Within rev-vdW-DF2, Tl2SrO2 (P63/mmc) is found to have a magnetization M of 0.00 μ_B/atom.
Within r2SCAN+rVV10, a monoclinic CsN2O2Sc3(001) slab (P21/m, #11) is found to have a WF of 1.78 eV.
Within r2SCAN, monoclinic AgCu2KNa2P2 (C2/m, #12) is found to have a mean atomic volume of 20.6 Å³ per atom.
Within r2SCAN, a tetragonal B2Co2Sc(116) slab (I4/mmm, #139) (spin-unpolarized) is found to have a surface formation energy of 2.42 J m-2.
monoclinic Ag8Cd2GdLiS8Se8Sn4 (C2, #5) was studied in r2SCAN+rVV10 (remark: the magnetic order is undecided), where its maximum atomic magnetic moment μ_max equals 6.97 μ_B, its magnetic polarization J equals 0.10 T and its ferromagnetic stabilization energy relative to the lowest competing magnetic order equals -2 meV per magnetic atom.
Within r2SCAN+U, triclinic O40PtTi16V7 (P-1, #2) (remark: the magnetic order is undecided) is found to have a maximum atomic magnetic moment μ_max of 2.03 μ_B, a magnetic polarization J of 0.05 T and a ferromagnetic stabilization energy relative to the lowest competing magnetic order of -3 meV per magnetic atom.
Within r2SCAN+U, monoclinic CrLiO12V4 (C2/c, #15) (remark: the magnetic order is undecided) is found to have a magnetization M of 0.17 μ_B/atom.
a hexagonal Li6MgTe4(10-10) slab (P63mc, #186) was studied in r2SCAN, where its surface formation energy equals 0.22 J m-2.
Within r2SCAN, monoclinic HoTi31C31H (Cm, #8) is found to have a crystal density of 5.10 g cm⁻³ and an electronic density of states at the Fermi level N(E_F) of 0.143 per eV per atom.
Within r2SCAN, monoclinic OsTe3Zr5 (C2/m, #12) is found to have a calculated bandgap energy of 0.00 eV.
rhombohedral SSeSn (R3m, #160) was studied in vdW-DF-cx, where its magnetization M equals 0.00 μ_B/atom.
monoclinic As5Pt4Se2Si (P21, #4) was studied in r2SCAN, where its formation energy from the elements equals -0.57 eV atom⁻¹.
a tetragonal AlBa2LaO5(101) slab (I4/mcm, #140) was studied in r2SCAN (remark: perhaps lowered by a distortion), where its surface formation energy equals 0.62 J m-2.
Within r2SCAN, Y-124 (Ba2Cu4O8Y) is found to have a maximum atomic magnetic moment μ_max of 0.47 μ_B, a magnetic polarization J of 0.00 T, a modulus of the electron spin polarization P(E_F) of 0.00 % and a ferromagnetic stabilization energy relative to the lowest competing magnetic order of -45 meV per magnetic atom.
Within HSE06, Ba3Cu2Se2F4 (I4/mmm) is found to have a magnetization M of 0.00 μ_B/atom.
Within r2SCAN+rVV10, Zr2Ge2SiTe (Cmcm) is found to have a bulk modulus K of 66 GPa.
Within r2SCAN, the (01-15) surface of AcGe3 (R-3m) (remark: perhaps lowered by a distortion) is found to have a surface formation energy of 0.55 J m-2.
Within r2SCAN+rVV10, SrSn2TeSe2 (P-3m1) is found to have a mean atomic volume of 30.0 Å³ per atom.
monoclinic Al2Ba2GeN6Sn (P21, #4) was studied in HSE06, where its magnetization M equals 0.00 μ_B/atom.
Within r2SCAN, a monoclinic Bi31In33O(001) slab (Pm, #6) is found to have a r²SCAN adsorption energy E_ads of molecularly adsorbed H2O of -0.18 eV.
Within r2SCAN, tetragonal CuGePt14 (P4/mmm, #123) is found to have a formation energy from the elements of -0.10 eV atom⁻¹.
Within r2SCAN, tetragonal Sc2Si2Zr (P4/mbm, #127) is found to have a mean atomic volume of 19.2 Å³ per atom.
B2O3 (I4/mcm) was studied in r2SCAN, where its mean atomic volume equals 10.9 Å³ per atom. When B2O3 (P3121) is measured, the volume is 9.05 Å³/atom (diffraction).
Within r2SCAN, rhombohedral Dy31O48Sb (R3, #146) is found to have a crystal density of 8.25 g cm⁻³ and an energy relative to competing phases of 19 meV atom⁻¹.